Simulation summary

At the a Pourbaix diagram (r2SCAN+rVV10, with tabulated energies of ions and oxides) level, Mo3SbS3 (space group R-3, no. 148) shows a share of its atoms other than O and H that dissolve or leave as gas at pH 0 and 0 V of 36 %, a volume of the solids with oxygen that it turns into at pH 0 and 0 V, over its own of 0.0 and a driving force to decompose in water at pH 0 and 0 V of 0.52 eV per atom.